First-principles data

compound	symmetry	system	method	remark	result	expt.
magnesium zirconium nitride Mg4ZrN4	P-43m	-	PET-MAD-S 1.6 (machine-learned potential)	without LO-TO splitting	top zone-centre optical mode 669 cm^-1	-
gallium aluminum phosphide GaAlP2	R3m	at 6 GPa	DFT (PBEsol)	without LO-TO splitting	top zone-centre optical mode 472 cm^-1	-
intermetallic AgCuIn2	Pmm2	-	DFT (PBEsol)	without LO-TO splitting	top zone-centre optical mode 173 cm^-1	-
H4NF	P63mc	+1% biaxial strain in the (0001) plane	DFT-LDA	-	V/N 9.6 Å³/atom	unstrained H4NF (P63mc): volume 10.17 Å³/atom (diffraction)